When tetragonal Al2SnTe (I-42d, no. 122) is calculated with DFT-HSE06, the high-frequency relative permittivity is 10.9, the index of refraction is 3.30, the Δn is 0.033, the R (below E_g) is 0.287 and the electronic part of the polarisability (α_el) is 22.0 Å³ per formula unit.
We ran HSE06 with spin–orbit coupling on holes in the valence band of orthorhombic BeGeAsP (I2_12_12_1, no. 24) and found that its largest ratio of power factor to scattering time at 300 K with a thermopower of at least 100 μV/K in magnitude is 7.8 ×10¹⁰ W/(m K² s) and its largest ratio of power factor to scattering time at 600 K with a thermopower of at least 100 μV/K in magnitude is 32 ×10¹⁰ W/(m K² s).
We ran r2SCAN with spin–orbit coupling on orthorhombic Tl2SnO3 (Pnma, no. 62) and found that its a-axis electrical conductivity per relaxation time σ/τ of the undoped material at 900 K is 0.0012 ×10¹⁸ per Ω m s, its intrinsic b-axis conductivity per unit relaxation time (σ_b/τ) at T = 900 K is 0.0032 ×10¹⁸ per Ω m s and its intrinsic c-axis conductivity normalised by the relaxation time τ at 900 K is 0.0011 ×10¹⁸ per Ω m s.
When monoclinic Ag2Al2SeS3 (C2, no. 5) is calculated with DFT-r2SCAN (remark: signs depend on the cell's orientation), the piezoelectric modulus e14 is 0.00 C/m2, the piezoelectric modulus e16 is 0.22 C/m2, the piezoelectric modulus e21 is 0.29 C/m2, the piezoelectric modulus e22 is 0.03 C/m2, the piezoelectric modulus e23 is -0.27 C/m2 and the piezoelectric modulus e25 is -0.15 C/m2.
When rhombohedral TeSe2 (R-3m, no. 166) is calculated with HSE06 with spin–orbit coupling, the a-axis electrical conductivity per relaxation time σ/τ of the undoped material at 300 K is 0.017 ×10¹⁸ per Ω m s, the a-axis electrical conductivity per relaxation time σ/τ of the undoped material at 600 K is 0.57 ×10¹⁸ per Ω m s, the a-axis electrical conductivity per relaxation time σ/τ of the undoped material at 900 K is 2.3 ×10¹⁸ per Ω m s, the intrinsic c-axis conductivity normalised by the relaxation time τ at 300 K is 0.013 ×10¹⁸ per Ω m s, the intrinsic c-axis conductivity normalised by the relaxation time τ at 600 K is 0.33 ×10¹⁸ per Ω m s and the intrinsic c-axis conductivity normalised by the relaxation time τ at 900 K is 1.1 ×10¹⁸ per Ω m s.
We ran r2SCAN with spin–orbit coupling on free carriers (electrons) in monoclinic LaCuSnSe3 (P2_1/m, no. 11) (remark: The undoped crystal's own electrons and holes change the coefficient by 10 μV/K or more up to 10¹⁸ per cm³ at 900 K, and the second set's often at heavier doping and lower temperature too. Those values hang on the gap, and on giving electrons and holes the same relaxation time. r2SCAN usually makes a gap too narrow) and found that its thermopower at 900 K for a doping level of 1e+18 cm⁻³ is -626 uV/K, its thermopower at 900 K for a doping level of 1e+19 cm⁻³ is -443 uV/K, its thermopower at 900 K for a doping level of 1e+20 cm⁻³ is -250 uV/K and its thermopower at 900 K for a doping level of 1e+21 cm⁻³ is -89 uV/K.
When rhombohedral B4C (R-3m) is calculated with DFT-r2SCAN (remark: without LO-TO splitting), the top zone-centre optical mode is 1726 cm^-1. Experiment gives B4C (alloy, R-3m) a highest zone-centre phonon of 1590 cm⁻¹ (infrared spectroscopy).
When tetragonal ordered Mg0.5Cd0.5Se (P-4m2, no. 115) is calculated with r2SCAN and r2SCAN+rVV10 (remark: signs depend on the cell's orientation), the linear EO (Pockels) coefficient r51 is 2.35 pm/V and the linear EO (Pockels) coefficient r13 is 2.08 pm/V.
When holes in the valence band of monoclinic Ca2Zr3O8 (C2/m, no. 12) is calculated with HSE06 with spin–orbit coupling, the thermopower at 300 K for a doping level of 1e+18 cm⁻³ is 744 uV/K, the thermopower at 300 K for a doping level of 1e+19 cm⁻³ is 545 uV/K, the thermopower at 300 K for a doping level of 1e+20 cm⁻³ is 348 uV/K and the thermopower at 300 K for a doping level of 1e+21 cm⁻³ is 159 uV/K.
We ran DFT-r2SCAN on orthorhombic K2PO3F (Pnma, no. 62) and found that its high-frequency relative permittivity is 2.18, its ionic permittivity is 3.97, its index of refraction is 1.48, its Δn is 0.023, its R (below E_g) is 0.037 and its electronic part of the polarisability (α_el) is 7.59 Å³ per formula unit.
We ran r2SCAN with spin–orbit coupling on holes in the valence band of tetragonal LiBeP (P4/nmm, no. 129) and found that its thermopower at 900 K for a doping level of 1e+18 cm⁻³ is 696 uV/K, its thermopower at 900 K for a doping level of 1e+19 cm⁻³ is 498 uV/K, its thermopower at 900 K for a doping level of 1e+20 cm⁻³ is 302 uV/K and its thermopower at 900 K for a doping level of 1e+21 cm⁻³ is 124 uV/K.
When Y2GaP (Cmcm) is calculated with DFT-r2SCAN, the ρ_a(300 K) is 27 μΩ cm, the ρ (I ∥ b) at 300 K is 240 μΩ cm and the c-axis resistivity at 300 K is 28 μΩ cm.
We ran r2SCAN and r2SCAN+rVV10 on monoclinic Ba3B2S6 (C2/c, no. 15) and found that its static dielectric constant is 8.6.
When monoclinic ScNbS4 (C2/m, no. 12) is calculated with r2SCAN+rVV10 (remark: has imaginary modes; may be too low, without LO-TO splitting), the largest phonon frequency in the Brillouin zone is 377 cm^-1.
When AgNiF3 (R-3c) is calculated with r2SCAN+U, the largest phonon frequency in the Brillouin zone is 520 cm^-1, the average phonon frequency is 224 cm^-1, the Debye characteristic temperature from the first moment of the phonon spectrum is 429 K, the maximum phonon gap is 11 cm^-1, the zero-point energy is 41.6 meV atom⁻¹ and the specific heat capacity at constant volume c_V (T = 298 K) is 0.495 J g⁻¹ K⁻¹.
We ran DFT-r2SCAN on tetragonal KMgP (P4/nmm, no. 129) and found that its static dielectric constant is 10.2.